Simulation summary

Formula; Space group; System; Theory; Calculated band gap [eV]; measured
Ge4 Si3; C2/m; -; DFT (PBEsol); 0.47; -
Ga4 O8 Ti1; C2/m; -; GLLB-SC; 4.76; -
Ti3HfC4; Cmmm; -3% biaxial strain in the (001) plane; rSCAN; 0.00; -
zinc metagermanate; R-3c; -; PBE0; 4.55; -
Al1 Fe3 Ti2; P4/mmm; -; WC; 0.00; -
Ga4SbAs3; Pm; -; GW (G₀W₀@r²SCAN); 0.62; GaAs0.75Sb0.25 (alloy, F-43m): band gap = 1.08 eV (film, 300 K, photoemission)
Cd1 O2 Pb2 S2 Zn1; P3m1; -; HSE06 hybrid DFT; 2.87; -
Ba2 Co1 Ni1 Sb2; P-6m2; -; HSE06 hybrid DFT; 0.00; -
Hg1 Mg2 S4 Zn1; I-42m; [100]–[001] shear strain: +0.75%; r2SCAN meta-GGA; 2.18; -
chalcopyrite zinc germanium arsenide; -; +2.4% strain along the [100] axis, no transverse cell relaxation; r²SCAN0; 1.60; unstrained ZnGeAs2 (chalcopyrite, I-42d): band gap = 1.15 eV (300 K)
In1 Ir1 Li1 Nb1; F-43m; -; r2SCAN meta-GGA; 0.73; -
As3 P1 Ru2; Pm; -; HSE06 hybrid DFT; 0.87; -
Co5 Ga2 Mn1; I4/mmm; +2% equibiaxial strain in (110), other strain components zero; DFT (PBEsol); 0.00; -
Al3 Ga4 N4 P3; Imm2; -; r²SCAN+rVV10; 0.25; -
MnFe; Cmmm; -2.4% biaxial strain in the (010) plane; HSE12s; 0.00; -
Ba1 N2 Zr1; P4/nmm; uniaxial [001] strain of +1.5%; HSE06 hybrid DFT; 2.15; unstrained Ba1 N2 Zr1 (P4/nmm): band gap = 1.97 eV (polycrystal, optical absorption edge)